Computed values

formula & space group & system & observed & method & remark & volume per atom [Å³/atom] \\
\hline
Nb & - & - & volume 18.07 Å³/atom (diffraction) & DFT (PBE) & - & 18 \\
Ti2Ni2GeSi & P21/m & -0.5% biaxial strain in the (010) plane & - & DFT-LDA & - & 13 \\
SnMnN$_2$ & P3m1 & (0001) in-plane biaxial strain of +0.75% & - & rev-vdW-DF2 & - & 15 \\
AlInO$_3$ & P6$_3$/mmc & (0001) in-plane biaxial strain of +1% & - & DFT (PBEsol) & - & 11 \\
Hf$_3$SrBa$_2$O$_9$ & Pmm2 & - & - & DFT (r2SCAN) & doubtful & 14 \\
delta-TiH$_2$ & Fm$\bar{3}$m & - & volume 7.25 Å³/atom (diffraction) & DFT (PBEsol) & - & 7 \\
Ga$_2$In$_2$SSe$_3$ & P3m1 & (0001) in-plane biaxial strain of -1% & - & DFT-LDA & - & 25 \\
Ti$_2$ZrNbSi$_8$ & Amm2 & - & - & PET-MAD-S 1.6 (machine-learned potential) & - & 15 \\
B3AlP4 & Cm & - & - & DFT (r2SCAN) & - & 14 \\
B1 NbC & - & - & volume 11.16 Å³/atom (diffraction) & rev-vdW-DF2 & - & 11 \\
Cu$_5$Ni & C2/m & (001) in-plane biaxial strain of +1% & - & PET-OMAD-S (machine-learned potential) & - & 11 \\
Mg3Cd4SeTe6 & Cm & - & - & PBE+D3 & - & 33 \\
CuPt-ordered InAlP2 & R3m & - & - & GFN1-xTB (tight binding) & - & 24 \\
In$_5$N$_4$As & R3m & - & - & vdW-DF-cx & - & 18 \\
cubic Laves phase Ni$_2$Sc & - & (001) in-plane biaxial strain of -0.5% & unstrained Ni2Sc (Fd-3m): volume 13.72 Å³/atom (diffraction) & DFT (PBEsol) & - & 13 \\
AgLaO$_2$ & R$\bar{3}$m & - & - & MACE-MPA-0 (machine-learned potential) & - & 20 \\
CoMnNa$_2$As$_2$ & P$\bar{4}$m2 & (110) in-plane biaxial strain of +0.8% & - & MACE-MPA-0 (machine-learned potential) & - & 19 \\
FePtNi4 & P3m1 & - & - & DFT (PBEsol) & - & 12 \\
HfSiO$_4$ & Cmmm & - & HfSiO4 (I41/amd): volume 10.73 Å³/atom (diffraction) & DFT (PBE) & - & 10 \\
In$_6$P$_3$As$_2$Sb & P$\bar{4}$m2 & pressurized to 6 GPa & - & GFN1-xTB (tight binding) & - & 26 \\
AlInAsN & Pmm2 & - & - & PBE+D3 & - & 19 \\
NiPtZrSi$_2$ & I$\bar{4}$m2 & - & - & DFT (PBE) & - & 15 \\
TiBiAl2O6 & R3 & - & - & DFT (PBEsol) & - & 10 \\
Zr$_4$HfC$_2$O$_3$ & R$\bar{3}$m & - & - & DFT (PBEsol) & - & 12 \\
I$_{2}$MoP$_{2}$W & Pmc2$_{1}$, no. 26 & external pressure of 2 GPa & - & optB88-vdW & - & 23 \\
TiNiLi$_2$S$_4$ & P2/m & uniaxial strain ε = -2% along [001] & - & PET-OMat-S (machine-learned potential) & - & 16 \\
rock salt TiC & - & - & volume 10.13 Å³/atom (diffraction) & MACE-MPA-0 (machine-learned potential) & - & 10 \\
h-MgO & - & pressurized to 16 GPa & MgO (Fm-3m) at ambient pressure: volume 9.34 Å³/atom (diffraction) & DFT (r2SCAN) & - & 10 \\
Ta$_2$CdZnO$_7$ & Imma & - & - & DFT (r2SCAN) & - & 12 \\
Nb$_3$Sr$_2$BaO$_9$ & P4/mmm & (110) in-plane biaxial strain of +1.6% & - & DFT (PBE) & - & 14 \\
B1 LaAs & - & - & volume 28.72 Å³/atom (diffraction) & DFT (PBEsol) & - & 29 \\
Sn$_2$S$_3$Se & Ima2 & - & - & DFT (PBE) & - & 25 \\